## γ-TiCu
PW91 results
mean atomic volume: 14 Å³/atom
experimental value: volume = 14.22 Å³/atom (diffraction)

## SnSiO4(110) surface [#141], slab thickness = 9.3 Å
DFT (PBE) results
mean nearest-neighbor separation: 1.742 Å
slab thickness between the outermost nuclei: 8.948 Å
minimum nearest-neighbour distance: 1.652 Å

## B4P3N [#215]
SCAN results
conduction-band effective mass: 0.44 m_0

## ZrTi5N6(100) surface [#12], slab thickness = 19.2 Å
vdW-DF-C09 results
work function: 3.0 eV

## W2GeSi3 [Pm], neutral W vacancy (next to 1 Ge and 9 Si), 24-atom cell, from the pure elements
SevenNet-l3i5 (machine-learned potential) results
defect formation enthalpy ΔH_f: 2.9 eV

## cubic palladium diselenide, S_Se, site fraction 1/16
r2SCAN+rVV10 results
electronic DOS in a window of about ±0.4 eV centered on the Fermi energy: 0.556 states/eV per atom

## Al3BiAsSb(11-20) surface [#156], slab thickness = 8.6 Å
r2SCAN+rVV10 results
remark: doubtful: it includes the strain energy of another functional's geometry
surface formation energy: 0.6 J m-2

## BiSbTe3 [Pmc21], neutral Te-on-Bi antisite (site 1 of 2), 40-atom cell
PBE+D3(BJ) results
mean outward displacement of first-shell atoms from the defect site: -0.016 Å
max. displacement of host atoms: 0.129 Å